Calculated properties

| Formula | Symmetry | Theory | Remark | Atomic volume [Å3/atom] | experiment |
|---|---|---|---|---|---|
| Pt7Sn3 | C2/m | PET-OMat-S (machine-learned potential) | - | 17.3 | - |
| Fe₂Ir₂Mn₂AlGa | P4̄m2, tetragonal | HSE06 | doubtful | 14.2 | - |
| rock-salt ZnS | Fm-3m | PBEsol | - | 15.8 | ZnS (16-layer polytype, P63mc): volume = 19.78 Å³/atom (diffraction) |
| LiLaNiSn | F-43m | r2SCAN | - | 19.4 | - |
| HfSi2 | P21/m | PET-OMAD-S (machine-learned potential) | - | 15.9 | HfSi2 (Cmcm): volume = 16.23 Å³/atom (diffraction) |
| ordered In₂S₁.₅Se₁.₅ | C2, monoclinic | PBEsol | - | 23.7 | - |
| Ca3InN3 | P63/m | r2SCAN+SOC | - | 17.2 | - |
| Bi₃SbV₄O₁₆ | P2, monoclinic | MACE-MPA-0 (machine-learned potential) | - | 13.8 | - |
| In₃Au | Fm3̄m, cubic | PBEsol | - | 22.9 | - |
| Ag₂GeSSe₂ | Cmc2₁, orthorhombic | r2SCAN+D3(BJ)-ATM | - | 24.0 | - |
| Ti₆CN₂O₃ | C2/m, monoclinic | MACE-MPA-0 (machine-learned potential) | - | 9.9 | - |
| Fe₃Ni₅ | Cmmm, orthorhombic | PBEsol | - | 10.7 | - |